Calculated properties

β-AlNi, +3% biaxial strain in the (111) plane / DFT-PBEsol / near-Fermi-level density of states (DOS, window half-width ≈ 0.2 eV) 0.430 states/eV per atom / ⟨vF⟩ 7.135 10⁵ m/s / strain energy per atom 23.69 meV per atom / average in-plane normal stress (+ tensile, − compressive) 10.26 GPa
AlCl3 (space group C2/m), +2.4% biaxial strain in the (001) plane, other dimensions held / DFT (LDA) / mh* (harmonic average over directions) 1.614 m_e
WTiO4 (space group Imm2) / DFT-PBE (remark: doubtful: it includes the strain energy of another functional's geometry) / formation enthalpy -2.31 eV/atom
Sn2GePb2 (space group R3m) / DFT-PBE / volume 36.9 Å³ per atom
tetragonal perovskite KCrF3 / DFT-PBEsol / max. atomic spin moment ms 3.173 μ_B; vs expt.: KCrF3 (C2/m): ordered moment = 3.34 μB (for Cr, at 10 K, by neutron diffraction, on a polycrystal)
GeTe (space group F-43m) / r2SCAN+rVV10 / formation enthalpy 0.31 eV/atom; vs expt.: GeTe (R3m): formation enthalpy = -33.5 kJ/mol
Sn3GeSe4 (space group I4/mmm) / MACE-MPA-0 (machine-learned potential) (remark: doubtful: the cells may differ in a second way, such as a distortion that only some of them made, so their differences needn't come from the stated change) / energy relative to the ordered P4/mmm structure 0.752 meV per atom
YScAlN3 (space group Imm2), +3.6% uniaxial strain along [001] / PET-OMat-S (machine-learned potential) / strain energy per atom 15.20 meV per atom / applied uniaxial stress (σ > 0 for tension) 11.08 GPa
TiSn3Se8 (space group P2/m), +2.25% biaxial strain in the (100) plane / vdW-DF2 (remark: doubtful: it relaxed to a cell whose proportions differ from the given one's by over 8%) / volume 29.1 Å³ per atom
CsRbZrF6 (space group P-3m1), P-3m1 order with 100% unlike pairs / DFT-PBEsol / energy relative to the ordered P3m1 structure 0.102 meV per atom
WMoSeTe3 (space group P3m1), +2.25% shear strain between [11-20] and [1-100] / GW (G₀W₀@PBE) (remark: doubtful) / calculated band gap 0.98 eV
Si2CO6 (space group C2), at 8 GPa / HSE06@PBE / calculated direct band gap 9.123 eV
InSe, 2D sheet / SCAN / electron affinity (EA) 4.26 eV
HfCrC2 (space group P4/mmm) / DFT-PBEsol (remark: not the ground state) / theoretical density 10.06 g/cm3 / ⟨dNN⟩ 2.152 Å / length of lattice vector a 3.124 Å / length of lattice vector c 4.305 Å / mean distance between the chromium site and the 6 closest atoms 2.190 Å
CoCuAl2 (space group P4/mmm) / DFT-PBE / near-Fermi-level density of states (DOS, window half-width ≈ 0.2 eV) 0.484 states/eV per atom / ⟨vF⟩ 4.358 10⁵ m/s
LuVIn (space group Fmm2) / DFT-PBEsol (remark: doubtful) / length of lattice vector c 10.63 Å